Within PBEsol, Na2CoS2 (Ibam) is found to have a cell parameter a of 6.192 Å, a lattice parameter b of 11.36 Å and a lattice constant c of 5.475 Å.

As₄BeMgSi₂ (I4̄) was studied in r2SCAN+D3(BJ), where its calculated largest energy gap near the Fermi level equals 1.446 eV and its calculated energy gap between occupied and unoccupied states equals 1.446 eV.

Within optB86b-vdW, the uranium iridium carbide U₂IrC₂ (I4/mmm) is found to have a DOS within ~0.4 eV of EF of 1.600 states/eV per atom, a spin polarisation of the electronic states near the Fermi level of 36.68 % and a maximum site-projected spin moment of 0.760 μ_B.

The (001) facet of indium vanadium oxide In₂VO₅ (Cmcm) (10.3 Å film) was studied in r2SCAN, where its mean nearest-neighbor separation equals 1.924 Å, its slab thickness between the outermost nuclei equals 8.296 Å and its separation of the closest pair of atoms equals 1.676 Å.

In the lab, bulk BW (Cmcm) shows a band gap of 0 eV (a metal, no gap). the CrB-type BW(100) surface (4.7 Å film) was studied in HSE06, where its calculated bandgap energy equals 0.00 eV.

intermetallic Rh₆NiPt (Cmmm) was studied in r2SCAN, where its ΔHf equals 0.00 eV atom⁻¹.

Al₄As₃InSb₂ (C2) was studied in PBEsol (remark: doubtful), where its ε(0) equals 13.7.

The (11-20) surface of Au3Ag2In4 (P3m1) (9.0 Å film) was studied in r2SCAN (remark: doubtful), where its DOS within ~0.2 eV of EF equals 0.418 states/eV per atom.

The (010) facet of potassium manganese chloride KMnCl₃ (P2₁/m) (7.8 Å film) was studied in EV93 (remark: not the ground state), where its electron affinity χ equals 2.84 eV.

Within r2SCAN, a neutral Mg vacancy (site 1 of 2) in Mg3NiO4 (Cmmm) (32-atom cell) is found to have a mean outward NN displacement Δr around the defect of 0.178 Å and a maximum host-atom displacement of 0.200 Å.

As measured, Sn2S3 (Pnma) has a formation enthalpy of -63 kcal/mol (298 K). Within rSCAN, the tin sulfide Sn₂S₃ (P2₁/m) (remark: doubtful: it includes the strain energy of another functional's geometry) is found to have a ΔHf of -0.44 eV atom⁻¹.

A neutral copper-on-gold antisite defect (Cu_Au) in intermetallic LaAuCu₄ (F4̄3m) (24-atom cell) was studied in mBEEF, where its DOS within ~0.4 eV of EF equals 0.462 states/eV per atom.

Within DD-RSH-CAM, barium on the rubidium site (Ba_Rb) in rubidium lanthanum thallium bromide RbLaTl₂Br₆ (R3) (1 in 4) is found to have a calculated largest energy gap near the Fermi level of 4.985 eV, a calculated energy gap between occupied and unoccupied states of 0.920 eV, a total magnetic moment per cell of 1 μ_B and a maximum site-projected spin moment of 0.050 μ_B.

Cobalt on the platinum site (Co_Pt) (next to 5 Pt, 8 Sc and 1 Zn) in intermetallic Sc₅Pt₄Zn (P4/mmm) (1 in 16) was studied in r2SCAN, where its ΔE_sub equals 1.84 eV.

A neutral S-on-Re antisite (next to 6 S) in MoReS3Se (Cm) (24-atom cell) was studied in HISS, where its DOS within ~0.4 eV of EF equals 0.201 states/eV per atom.

Within r2SCAN+D3(BJ), tellurium on the phosphorus site (Te_P) (next to 4 Al) in Al₅GaN₃P₃ (P3m1) (1 in 12) (remark: doubtful) is found to have a ΔE_sub of 2.10 eV.

Within r2SCAN, the magnesium cadmium zinc oxide Mg₂CdZn₅O₈ (Pm) is found to have a directionally averaged hole effective mass (harmonic mean) of 0.728 mₑ and an E_mix (ref. Mg₃Zn₅O₈ and Cd₃Zn₅O₈, both Pm) of 2.088 meV atom⁻¹.

Within r2SCAN, a neutral palladium-on-bismuth antisite defect (Pd_Bi) (4-fold site) in Bi₃GePd₄Sr₂ (P4̄m2) (30-atom cell, from the pure elements) is found to have an E_form of 0.41 eV.

A neutral Ni vacancy (site 2 of 3) in Mg2LaNi9 (R-3m) (36-atom cell, from the pure elements) was studied in PBEsol, where its E_form equals 0.57 eV.

the intermetallic AuAl₈(001) surface (I4/mmm) (8.0 Å film) was studied in r2SCAN, where its specific surface energy equals 1.08 J m⁻².

Neutral interstitial carbon (Cᵢ) in C₂GeHf₄S (P6̄m2) (32-atom cell) was studied in r2SCAN, where its DOS within ~0.4 eV of EF equals 0.248 states/eV per atom.

Within MACE-MPA-0 (machine-learned potential), a neutral oxygen vacancy defect (Vac_O) (next to 2 Sc) in barium scandium zirconium oxide Ba₃Sc₂ZrO₉ (P3̄m1) (30-atom cell, from the pure elements) is found to have an E_form of -0.28 eV.

Within PBEsol, rhenium on the aluminum site (Re_Al) (site 1 of 2) in calcium aluminum oxide CaAl₂O₄ (P2₁/m) (1 in 8) is found to have a total magnetic moment per cell of 2 μ_B.

Within PBEsol, a neutral Zn-on-Ge antisite in ZnSnGe2O7 (C2) (33-atom cell) is found to have a total magnetic moment per cell of 2 μ_B and a maximum site-projected spin moment of 0.334 μ_B.